{"compound": "SrHfNi4Si4", "space_group": "C2/m", "system": "+3% biaxial (010) strain at constant perpendicular cell length", "method": "PBEsol", "mean distance to the closest neighbouring atom [Å]": 2.422, "distance from hafnium to the closest atom in its first coordination shell [Å]": 2.972, "largest Hf–ligand distance in the first coordination shell [Å]": 3.136}
{"compound": "Pt2CuAl6", "space_group": "I4/mmm", "system": "-0.75% (001) biaxial strain", "method": "PBE", "lowest optical-branch frequency at the BZ center (negative for an imaginary mode) [cm⁻¹]": 86.91}
{"compound": "MnTi2O4", "space_group": "Fd-3m", "method": "CHGNet 0.3.0 (machine-learned potential)", "average volume per atom [Å³ per atom]": 12}
{"compound": "Bi5Sb3", "space_group": "R3m", "method": "PBE", "average volume per atom [Å³ per atom]": 35}
{"compound": "rock-salt TiN", "space_group": "Fm-3m", "system": "+1.5% biaxial strain in the (001) plane, other dimensions held", "method": "LDA", "lowest optical-branch frequency at the BZ center (negative for an imaginary mode) [cm⁻¹]": 507.3}
{"compound": "CuVSSe", "space_group": "Pmm2", "system": "-1% (001) biaxial strain", "method": "PET-OMat-S (machine-learned potential)", "average volume per atom [Å³ per atom]": 20}
{"compound": "GaBi", "space_group": "P63/mmc", "method": "LDA", "bulk modulus B [GPa]": 59}
{"compound": "B1 KF", "method": "revPBE+SOC", "calculated band gap [eV]": 6.6, "experimental value": "band gap = 11.0 eV (rock-salt, approximate)"}
{"compound": "BeCd3S2Se2", "space_group": "P3m1", "method": "PET-OMAD-S (machine-learned potential)", "C44 [GPa]": 16.15, "νH": 0.361, "longitudinal wave velocity of the polycrystalline aggregate [km s⁻¹]": 4.080, "transverse sound velocity vt of the polycrystalline aggregate [km s⁻¹]": 1.901, "Debye temperature from elastic wave velocities [K]": 222.3}
{"compound": "HfSi3O8", "space_group": "P2", "method": "LDA", "average electron effective mass [mₑ]": 0.87}
{"compound": "chalcopyrite ZnGeP2", "space_group": "I-42d", "system": "+1% axial strain in the [001] direction", "method": "PBEsol", "lowest optical-branch frequency at the BZ center (negative for an imaginary mode) [cm⁻¹]": 93.16, "average high-frequency dielectric constant": 12.27, "mean long-wavelength refractive index": 3.503, "experimental value": "unstrained ZnGeP2 (chalcopyrite, I-42d): electronic permittivity = 10.07, refractive index = 3.09"}
{"compound": "Cd3HgSe4", "space_group": "P-43m", "method": "LDA", "remark": "doubtful", "longitudinal wave velocity of the polycrystalline aggregate [km s⁻¹]": 3.422, "transverse sound velocity vt of the polycrystalline aggregate [km s⁻¹]": 1.488, "Debye temperature from elastic wave velocities [K]": 165.4}
{"compound": "ordered Sn0.3Ge0.3Si0.4", "space_group": "Imm2", "system": "+1.5% strain along the [010] axis, no transverse cell relaxation", "method": "PBE", "average DOS within approximately ±0.2 eV of the Fermi level [states/eV per atom]": 0.105, "energy relative to the unstrained structure [meV/atom]": 1.782, "uniaxial stress (+ tensile, − compressive) [GPa]": 1.506}
{"compound": "SrYGaO4", "space_group": "I4mm", "method": "LDA", "remark": "doubtful", "average electron effective mass [mₑ]": 0.59}
{"compound": "Cr2Te3", "space_group": "R-3", "method": "LDA", "maximum atom-resolved spin moment [μ_B]": 2.506, "experimental value": "Cr2Te3 (P-31c): ordered moment = 2.1 μB (for Cr, neutron diffraction)"}
{"compound": "SnHfO4", "space_group": "Pnc2", "system": "in the SnGeO4 lattice", "method": "AM05", "calculated minimum direct band gap [eV]": 3.408}
{"compound": "Ti2W3", "space_group": "Fmmm", "system": "-0.75% biaxial strain in the (010) plane", "method": "PET-MAD-S 1.6 (machine-learned potential)", "energy relative to the unstrained structure [meV/atom]": 1.572, "mean in-plane stress (negative in compression) [GPa]": -2.142}
{"compound": "HfCl4", "space_group": "P2/c", "system": "applied [010]–[001] shear of +4.5%", "method": "PBE+D3(BJ)", "mean distance to the closest neighbouring atom [Å]": 2.384, "distance from chlorine to the closest atom in its first coordination shell [Å]": 2.316, "largest Cl–ligand distance in the first coordination shell [Å]": 2.660}
{"compound": "defect chalcopyrite CdGa2Se4", "space_group": "I-4", "system": "+3% (001) biaxial strain", "method": "mBJ", "orientationally averaged effective hole mass (harmonic average) [mₑ]": 0.795}
{"compound": "ordered GaP0.5As0.5", "space_group": "P-4m2", "method": "PBE+D3(BJ)", "average volume per atom [Å³ per atom]": 22}
{"compound": "α-NiS", "space_group": "P6_3/mmc", "system": "+2% axial strain in the [1-100] direction", "method": "PBEsol", "average volume per atom [Å³ per atom]": 13, "experimental value": "unstrained NiS (P63/mmc): volume = 13.71 Å³/atom (300 K, diffraction)"}
{"compound": "Cd5HgS6", "space_group": "P3m1", "system": "applied [0001]–[11-20] shear of +2.25%", "method": "MACE-MPA-0 (machine-learned potential)", "energy relative to the unstrained structure [meV/atom]": 0.532, "shear stress τ [GPa]": 0.286}
{"compound": "Au4In3Sn", "space_group": "Pmm2", "system": "+1.5% (010) biaxial strain", "method": "revTPSS", "remark": "doubtful: the k-mesh, or the interpolation on it, may be too coarse", "average DOS within approximately ±0.2 eV of the Fermi level [states/eV per atom]": 0.314}
{"compound": "Sc2Ge2Te5", "space_group": "P3m1", "system": "P3m1-type order, 36% pairs of dissimilar atoms", "method": "LDA", "remark": "doubtful: it includes the strain energy of another functional's geometry", "ΔEf [eV/atom]": -0.7}
{"compound": "Ge3Sb5", "space_group": "P4mm", "method": "PET-MAD-S 1.6 (machine-learned potential)", "ΔEf [eV/atom]": 0.2}
{"compound": "Na2MnZnSb2", "space_group": "P-4m2", "method": "PBE", "average volume per atom [Å³ per atom]": 25}
{"compound": "ordered RbTa0.5Nb0.5O3", "space_group": "Pm", "method": "PBEsol", "crystal density [g/cm^3]": 6.775, "mean distance to the closest neighbouring atom [Å]": 2.102, "a [Å]": 4.064, "cell length b [Å]": 4.007, "lattice parameter c [Å]": 8.138, "angle between the a and c axes of the conventional cell [degrees]": 90.13}
{"compound": "PtPd2NiSi4", "space_group": "Pm", "system": "+2% strain along the [100] axis, no transverse cell relaxation", "method": "MACE-MPA-0 (machine-learned potential)", "energy relative to the unstrained structure [meV/atom]": 4.349, "uniaxial stress (+ tensile, − compressive) [GPa]": 4.743}
{"compound": "Bi7AsS4", "space_group": "P3m1", "method": "PBE+D3(BJ)", "average volume per atom [Å³ per atom]": 27}
{"compound": "LiGaS2", "space_group": "R3m", "method": "optB88-vdW", "orientationally averaged effective hole mass (harmonic average) [mₑ]": 0.782}
{"compound": "C", "system": "atomically thin sheet, biaxial in-plane strain ε = -1.2%", "method": "PBEsol", "remark": "without LO-TO splitting", "maximum zone-center phonon frequency (no LO-TO splitting) [cm⁻¹]": 1651}
{"compound": "ScB2N3", "space_group": "Cm", "method": "PBE", "average volume per atom [Å³ per atom]": 9}